First-principles data

crystal & space group & case & functional & result & observed \\
\hline
rhombohedral ordered PbS0.5Se0.5 & R-3m & -0.75% isotropic strain within the (0001) plane & PBE & lattice parameter a 4.289 Å; lattice parameter c 21.34 Å; ρ 7.700 g/cm3; mean nearest-neighbor separation 3.029 Å; shortest Se nearest-neighbour distance 3.088 Å; largest Se–ligand distance in the first coordination shell 3.088 Å & - \\
tetragonal Ga2NiRu & P4/mmm & - & LDA & lattice parameter a 2.971 Å; lattice parameter c 5.607 Å; ρ 10.04 g/cm3; mean nearest-neighbor separation 2.518 Å & - \\
W2GeSi3 & Cmmm & - & PBEsol & lattice parameter a 4.568 Å; cell parameter along the b axis 7.905 Å; lattice parameter c 9.138 Å; ρ 10.56 g/cm3; mean nearest-neighbor separation 2.603 Å; shortest Si nearest-neighbour distance 2.588 Å & - \\
MgSnO2 & P4mm & - & PBE+D3(BJ) & lattice parameter a 3.865 Å; lattice parameter c 4.578 Å; ρ 4.249 g/cm3; mean nearest-neighbor separation 2.055 Å & - \\
BaI2 & P-62m & - & PBE & lattice parameter a 9.229 Å; lattice parameter c 5.253 Å; ρ 5.029 g/cm3; mean nearest-neighbor separation 3.578 Å & a = 9.147, c = 5.173 Å (anti-Fe2P type, powder, high-pressure form); BaI2 (orthorhombic, Pnma): density = 5.15 g/cm³ (298 K) \\
trigonal ordered ZrGe0.5Si0.5O4 & P3 & -0.75% [11-20] uniaxial strain & PBEsol & lattice parameter a 5.861 Å; lattice parameter c 9.694 Å; ρ 2.380 g/cm3; mean nearest-neighbor separation 1.728 Å; shortest Ge nearest-neighbour distance 1.740 Å; largest Ge–ligand distance in the first coordination shell 1.742 Å & - \\
cubic K2SeBr6 & Fm-3m & - & r2SCAN & lattice parameter a 10.49 Å; ρ 3.662 g/cm3; mean nearest-neighbor separation 2.830 Å; shortest K nearest-neighbour distance 3.709 Å; largest K–ligand distance in the first coordination shell 3.709 Å & a = 10.38 Å (K2PtCl6 type (J1_1)) \\
rhombohedral PdCo & R-3m & - & PBEsol & lattice parameter a 2.642 Å; lattice parameter c 12.71 Å; ρ 10.72 g/cm3; mean nearest-neighbor separation 2.610 Å; shortest Pd nearest-neighbour distance 2.610 Å; largest Pd–ligand distance in the first coordination shell 2.642 Å & - \\
AlB3N4 & P-6m2 & at 8 GPa & rev-vdW-DF2 & lattice parameter a 2.609 Å; lattice parameter c 22.73 Å; ρ 2.861 g/cm3; mean nearest-neighbor separation 1.553 Å; shortest B nearest-neighbour distance 1.506 Å; largest B–ligand distance in the first coordination shell 1.507 Å & - \\
orthorhombic ReMo2TaS8 & Pmm2 & -1% isotropic strain within the (010) plane & PBE+D3(BJ) & lattice parameter a 3.132 Å; cell parameter along the b axis 12.15 Å; lattice parameter c 5.423 Å; ρ 6.563 g/cm3; mean nearest-neighbor separation 2.394 Å; shortest S nearest-neighbour distance 2.387 Å & - \\
hexagonal AgSrAs & P6_3/mmc & - & PBEsol & lattice parameter a 4.490 Å; lattice parameter c 8.297 Å; ρ 6.200 g/cm3; mean nearest-neighbor separation 2.835 Å & a = 4.528, c = 8.294 Å (powder XRD) \\
tetragonal ordered Ba0.5Sr0.5NbO3 & P4/mmm & - & r2SCAN & lattice parameter a 4.069 Å; lattice parameter c 8.136 Å; ρ 6.247 g/cm3; mean nearest-neighbor separation 2.193 Å & - \\
ThAu2Al2 & P4/nmm & -0.75% biaxial strain in the (110) plane & r2SCAN & lattice parameter a 4.397 Å; lattice parameter c 10.33 Å; ρ 11.30 g/cm3; mean nearest-neighbor separation 2.688 Å; shortest Th nearest-neighbour distance 3.314 Å; largest Th–ligand distance in the first coordination shell 3.414 Å & - \\
InScN2 & P-4m2 & - & PBEsol & lattice parameter a 3.500 Å; lattice parameter c 4.846 Å; ρ 5.253 g/cm3; mean nearest-neighbor separation 2.110 Å; shortest In nearest-neighbour distance 2.166 Å; largest In–ligand distance in the first coordination shell 2.166 Å & - \\
orthorhombic Gd2OSe2 & Pnma & - & PBEsol & lattice parameter a 15.98 Å; cell parameter along the b axis 3.920 Å; lattice parameter c 6.997 Å; ρ 7.401 g/cm3; mean nearest-neighbor separation 2.487 Å & a = 16.05, b = 3.938, c = 7.031 Å (153 K, diffraction, on the paper's own axes) \\
hexagonal W3NbSe8 & P-6m2 & +2% isotropic strain within the (0001) plane & r2SCAN+rVV10 & lattice parameter a 3.406 Å; lattice parameter c 25.91 Å; ρ 8.139 g/cm3; mean nearest-neighbor separation 2.562 Å; shortest Se nearest-neighbour distance 2.553 Å; largest Se–ligand distance in the first coordination shell 2.588 Å & - \\
monoclinic SnSSe & P2_1/m & - & PBE+D3(BJ) & lattice parameter a 5.918 Å; cell parameter along the b axis 3.751 Å; lattice parameter c 6.484 Å; ρ 5.301 g/cm3; mean nearest-neighbor separation 2.629 Å; ∠(a, c) of the conventional cell 90.52 degrees & - \\
tetragonal ZnAg2 & I4/mmm & - & PBE & lattice parameter a 2.915 Å; lattice parameter c 11.79 Å; ρ 9.318 g/cm3; mean nearest-neighbor separation 2.790 Å & - \\
Cd2MgSeTe2 & P3m1 & -1% biaxial strain in the (0001) plane & PBE & lattice parameter a 4.513 Å; lattice parameter c 11.19 Å; ρ 4.907 g/cm3; mean nearest-neighbor separation 2.724 Å; shortest Mg nearest-neighbour distance 2.588 Å; largest Mg–ligand distance in the first coordination shell 2.787 Å & - \\
hexagonal CuBa2Te3 & P-6 & - & r2SCAN & lattice parameter a 8.060 Å; lattice parameter c 5.183 Å; ρ 4.106 g/cm3; mean nearest-neighbor separation 2.803 Å & - \\
rhombohedral Ga9GdSr4 & R-3m & - & PBE+U & lattice parameter a 5.742 Å; lattice parameter c 35.09 Å & - \\
NaZn2Ge2 & I4/mmm & -1% uniaxial strain along [001] & PBEsol & lattice parameter a 4.185 Å; lattice parameter c 10.60 Å; ρ 5.347 g/cm3; mean nearest-neighbor separation 2.630 Å; shortest Na nearest-neighbour distance 3.200 Å; largest Na–ligand distance in the first coordination shell 3.377 Å & - \\
monoclinic NiCoGeSi & Pm & - & PBE & lattice parameter a 5.277 Å; cell parameter along the b axis 3.287 Å; lattice parameter c 5.880 Å; ρ 7.108 g/cm3; mean nearest-neighbor separation 2.308 Å; ∠(a, c) of the conventional cell 90.16 degrees & - \\
trigonal InCuCo & P3m1 & - & LDA & lattice parameter a 4.194 Å; lattice parameter c 5.204 Å; ρ 9.943 g/cm3; mean nearest-neighbor separation 2.535 Å; shortest Co nearest-neighbour distance 2.542 Å; largest Co–ligand distance in the first coordination shell 3.012 Å & - \\